| Compound | Space group | Method | Volume [Å³/atom] | measured |
|---|---|---|---|---|
| Zr5TiIr6 | C2/m | DFT-r2SCAN | 17.7 | - |
| Ga$_{2}$TlCl$_{8}$ | C2/m, No. 12 | r²SCAN+rVV10 | 27.9 | - |
| SiP$_{2}$O$_{7}$ | P$\bar{1}$, No. 2 | DFT-r2SCAN | 11.0 | SiP2O7 (P21/c): volume = 11.01 Å³/atom (diffraction) |
| TiTl$_{2}$Br$_{6}$ | P2$_{1}$/c, No. 14 | r²SCAN+rVV10 | 29.9 | - |
| Zn$_{6}$Pd$_{6}$Y | Immm, No. 71 | DFT-r2SCAN | 15.2 | - |
| Cd(NO3)(OH) | P21/c | DFT-r2SCAN | 11.2 | - |
| UCe$_{2}$Ca$_{3}$N$_{6}$ | C2/m, No. 12 | DFT-r2SCAN | 15.6 | - |
| BiSc$_{2}$ | I4/mmm, No. 139 | DFT-r2SCAN | 24.9 | - |
| FeLi$_{2}$O$_{3}$ | C2/m, No. 12 | r²SCAN+U | 8.6 | - |
| Ag$_{3}$Ti | P4/nmm, No. 129 | DFT-r2SCAN | 17.2 | - |
| Pt$_{2}$NiFe | P4/mmm, No. 123 | DFT-r2SCAN | 13.5 | - |
| La$_{2}$S$_{3}$ | R$\bar{3}$c, No. 167 | r²SCAN+rVV10 | 29.4 | La2S3 (Pnma): volume = 25.78 Å³/atom (diffraction) |